## monoclinic Cu2SiS3
the RPA on the volume (on PBEsol's orbitals) results
volume in the random-phase approximation: 17.59 Å³ per atom

## Ca1 F6 Th1 (Pmma, No. 51)
PBEsol results
mass per unit volume: 6.46 g/cc

## Bi1 Na1 Zn1 (P6_3/mmc, No. 194)
r2SCAN results
net magnetic moment μ: 0.00 μB per atom

## Bi1 Br1 Ca1 O2 (P2_1/m, No. 11)
r2SCAN+rVV10 results
V/N: 20.7 Å³ per atom

## Al1 Lu1 Pd1 (P6_3/mmc, No. 194)
r2SCAN results
V/N: 18.9 Å³ per atom

## C3 Cs3 N3 Pd1 (P-62m, No. 189)
r2SCAN results
net magnetic moment μ: 0.00 μB per atom

## La1 Lu1 Se3 (Cmcm, No. 63)
HSE06 results
net magnetic moment μ: 0.00 μB per atom

## Ge1 Hf1 Ir1 (P31m, No. 157)
r2SCAN results
net magnetic moment μ: 0.00 μB per atom

## Sc2Ir5Si2B (P4/mbm)
r2SCAN results
net magnetic moment μ: 0.00 μB per atom

## Cs1 F3 Sr1 (R-3c, No. 167)
HSE06 results
calculated direct band gap: 8.50 eV

## As1 Ce1 P1 Th1 (I4_1md, No. 109)
r2SCAN results
V/N: 26.6 Å³ per atom

## Cl1 F5 Ti2 (Cm, No. 8)
r2SCAN+U results
net magnetic moment μ: 0.00 μB per atom

## B1 K1 O4 Si1 (I-4, No. 82)
HSE06 results
calculated direct band gap: 7.19 eV

## Li2 Se1 (P6_3/mmc, No. 194)
r2SCAN+D4 results
V/N: 17.9 Å³ per atom
expt.: Li2 Se1 (Fm-3m): volume = 18.05 Å³/atom (diffraction)

## Ba1 S3 Ti1 (Cmc2_1, No. 36)
HSE06 results
calculated direct band gap: 0.56 eV
expt.: Ba1 S3 Ti1 (quasi-1D hexagonal, P63cm): band gap = 0.28 eV (optical absorption)

## Th3Si5 (P-62m)
PBE results
mass per unit volume: 8.03 g/cc
decomposition energy (negative if stable): -5 meV per atom
E_coh per atom: 5.85 eV/atom
Fermi-level density of states: 0.59 per eV per atom
expt.: Th3Si5 (hexagonal, P6/mmm): density = 7.91 g/cm³ (theoretical (X-ray) density)

## Ni3 S1 Se2 (P6_3/mmc, No. 194)
r2SCAN linear response, mean field results
mean-field T_N from linear-response exchange constants: 743 K

## F4 Te4 Zr3 (P3m1, No. 156)
r2SCAN+D4 results
ΔHf: -2.05 eV/atom

## Co2 F1 O4 P1 (P-1, No. 2)
r2SCAN+U results
mass per unit volume: 3.92 g/cc
decomposition energy (negative if stable): 63 meV per atom

## Ba5 Bi2 Cl2 O9 (R32, No. 155)
an optimally tuned hybrid (PBE-based) results
tuned short-range Hartree–Fock exchange fraction: 19.5 %
⟨r²⟩ − ⟨r⟩² of the Wannier function used for tuning: 1.75 Å²

## vacancy-ordered double perovskite Cs2ZrBr6
r2SCAN results
ΔHf: -1.93 eV/atom
expt.: formation enthalpy = -1665 kJ/mol (298 K)

## Cr1 O6 Ti3 (P1, No. 1)
r2SCAN+U results
mass per unit volume: 4.60 g/cc

## F13 V3 Zn2 (R-3m, No. 166)
r2SCAN+U results
remark: the magnetic order is undecided
maximum local magnetic moment: 1.54 μB
saturation magnetisation μ_0M_s: 0.16 T
E(lowest non-FM order) − E(FM): 0.0 meV per magnetic atom

## Nb3 P8 Ti1 (Pm, No. 6)
r2SCAN results
net magnetic moment μ: 0.00 μB per atom